At the r2SCAN+D3(BJ) level, orthorhombic Bi2Sb2S3Se3 (space group No. 26) shows an a of 3.985 angstrom, a unit-cell parameter b of 11.35 angstrom, a lattice constant c of 11.67 angstrom, a ρ of 6.259 g/cm³, an average distance from each atom to its closest neighbor of 2.646 angstrom and a mean spacing of neighbouring layers of 5.834 angstrom.

At the HSE level, a substitutional Mn impurity at the Nb site in fergusonite lutetium niobate (x_Mn = 12.5%) shows an a of 7.021 angstrom, a unit-cell parameter b of 10.89 angstrom, a lattice constant c of 5.035 angstrom, an average distance from the dopant site to its 4 nearest neighbors of 1.701 angstrom and a per-atom volume change ΔV/V0 of -0.268 %.

At the r²SCAN level, a substitutional C impurity at the N site (site 1 of 2) in rhombohedral HfNb4MoN6 (space group No. 146) (1 out of 24) shows an a of 5.157 angstrom, a lattice constant c of 16.72 angstrom, an average distance from the dopant site to its 6 nearest neighbors of 2.203 angstrom and a per-atom volume change ΔV/V0 of 0.144 %.

According to r²SCAN, a substitutional Li impurity at the Zn site (site 2 of 2) in orthorhombic ordered Cd0.25Zn0.75Se (space group No. 25) (1 out of 12) has an a of 4.071 angstrom, a unit-cell parameter b of 8.194 angstrom, a lattice constant c of 5.782 angstrom, an average distance from the dopant site to its 4 nearest neighbors of 2.502 angstrom and a per-atom volume change ΔV/V0 of -0.096 %.

According to r²SCAN, SrLa2InN (space group P4/mmm) has an a of 5.137 angstrom and a lattice constant c of 5.253 angstrom.

At the r²SCAN level, BeCd4Te5 (space group Imm2) shows an a of 4.483 angstrom, a unit-cell parameter b of 22.59 angstrom and a lattice constant c of 6.396 angstrom.

At the r²SCAN level, a substitutional Cl impurity at the S site (next to 2 Hg and 2 Zn) in monoclinic HgZn5S3Se3 (space group No. 6) (1 out of 6) shows an a of 6.976 angstrom, a unit-cell parameter b of 3.962 angstrom, a lattice constant c of 9.810 angstrom, an average distance from the dopant site to its 4 nearest neighbors of 2.640 angstrom and a per-atom volume change ΔV/V0 of 2.266 %.

At the r²SCAN level, As substituting for O (6-fold site) in KNbO3 (space group Amm2) (1 in 18) shows an a of 3.845 angstrom, a unit-cell parameter b of 6.541 angstrom, a lattice constant c of 6.527 angstrom, a mean distance between the dopant and the closest atom of 2.402 angstrom and a per-atom volume change ΔV/V0 of 20.10 %.

According to r²SCAN, a substitutional In impurity at the Cd site in rhombohedral CdHg2Zn2S5 (space group No. 160) (1 out of 4) has an a of 3.997 angstrom, a lattice constant c of 50.55 angstrom, an average distance from the dopant site to its 4 nearest neighbors of 2.485 angstrom and a per-atom volume change ΔV/V0 of 0.529 %.

At the r2SCAN+rVV10 level, monoclinic Ta3RuSe8 (space group No. 8) shows an a of 6.804 angstrom, a unit-cell parameter b of 25.48 angstrom and a lattice constant c of 3.457 angstrom.

At the r²SCAN level, a substitutional Sb impurity at the P site (site 3 of 3) in orthorhombic ordered GaP0.875As0.125 (space group No. 42) (1 out of 14) shows an a of 7.812 angstrom, a unit-cell parameter b of 15.61 angstrom, a lattice constant c of 11.03 angstrom, an average distance from the dopant site to its 4 nearest neighbors of 2.561 angstrom and a per-atom volume change ΔV/V0 of 2.308 %.

At the GGA-PBEsol level, tetragonal Cr3Ru (space group No. 123) shows an a of 2.841 angstrom and a lattice constant c of 5.855 angstrom.

At the r²SCAN level, Na substituting for Mg in Mg3HgS4 (space group P-43m) (1 in 12) shows an a of 5.751 angstrom, an average distance from the dopant site to its 4 nearest neighbors of 2.665 angstrom and a per-atom volume change ΔV/V0 of 1.413 %.

According to r²SCAN, a substitutional Sr impurity at the Ba site in tetragonal Ba3Pt4Sn4 (space group No. 121) (1 out of 9) has an a of 8.482 angstrom, a lattice constant c of 8.352 angstrom, an average distance from the dopant site to its 8 nearest neighbors of 3.381 angstrom and a per-atom volume change ΔV/V0 of -0.556 %.

At the r²SCAN level, tetragonal Fr2PoCl4Br2 (space group No. 139) shows an a of 7.792 angstrom and a lattice constant c of 10.74 angstrom.

At the r²SCAN level, tetragonal MgHf3Pd4 (space group No. 123) shows an a of 4.674 angstrom and a lattice constant c of 6.485 angstrom.

When Mg2Rh5B2Ge (P4/mbm) is measured, a = 9.317, c = 2.906 Å (diffraction). According to r²SCAN, tetragonal Mg2Rh5B2Ge (space group No. 127) has an a of 9.332 angstrom and a lattice constant c of 2.908 angstrom.

At the HSE level, a substitutional C impurity at the N site (site 2 of 5) in rhombohedral AlN (aluminum nitride) (space group No. 160) (1 out of 35) shows an a of 3.102 angstrom, a lattice constant c of 37.60 angstrom, an average distance from the dopant site to its 4 nearest neighbors of 1.967 angstrom and a per-atom volume change ΔV/V0 of 0.542 %.

At the GGA-PBEsol level, triclinic MnWO4 (manganese tungstate) (space group No. 2) shows an a of 4.653 angstrom, a unit-cell parameter b of 5.540 angstrom and a lattice constant c of 5.568 angstrom.

In experiments on CaAgF4 (I4/mcm), a = 5.493, c = 10.86 Å (KBrF4 type). According to r²SCAN, tetragonal CaAgF4 (space group No. 140) has an a of 5.509 angstrom, a lattice constant c of 10.87 angstrom, a ρ of 4.508 g/cm³, an average distance from each atom to its closest neighbor of 2.145 angstrom and an average nearest-neighbor distance around Ca (CN = 8) of 2.358 angstrom.

At the r²SCAN level, MgSnIn4Se8 (space group R3m) shows an a of 8.173 angstrom and a lattice constant c of 19.81 angstrom.

According to r²SCAN, a substitutional F impurity at the O site (5-fold site) in orthorhombic lanthanum titanium trioxide (x_F = 8.33%) has an a of 5.660 angstrom, a unit-cell parameter b of 7.917 angstrom, a lattice constant c of 5.573 angstrom, an average distance from the dopant site to its 2 nearest neighbors of 2.163 angstrom and a per-atom volume change ΔV/V0 of 1.659 %.

At the r²SCAN level, a substitutional In impurity at the Ge site (next to 1 C) in triclinic ordered Ge0.4Si0.6C (space group No. 1) (1 out of 8) shows an a of 3.051 angstrom, a unit-cell parameter b of 4.516 angstrom, a lattice constant c of 8.629 angstrom, a mean distance between the dopant and the closest atom of 2.179 angstrom and a per-atom volume change ΔV/V0 of 1.109 %.

At the HSE level, a substitutional Bi impurity at the P site in tetragonal CuPN2 (space group No. 122) (1 out of 8) shows an a of 4.538 angstrom, a lattice constant c of 7.884 angstrom, an average distance from the dopant site to its 4 nearest neighbors of 2.053 angstrom and a per-atom volume change ΔV/V0 of 5.670 %.